Computed values

orthorhombic MnV2O5 (space group Cmcm); r2SCAN+U; energy of formation: -2.37 eV/atom
orthorhombic PbHfS3 (space group Pnma); r²SCAN; energy of formation: -1.36 eV/atom
PbFCl-type yttrium oxychloride; r²SCAN; energy of formation: -3.42 eV/atom; vs observed: formation enthalpy = -1005 kJ/mol (powder, 298 K, solution calorimetry in 4 N HCl)
SrMgNiF6 (space group P-31c); r2SCAN+U; energy of formation: -3.45 eV/atom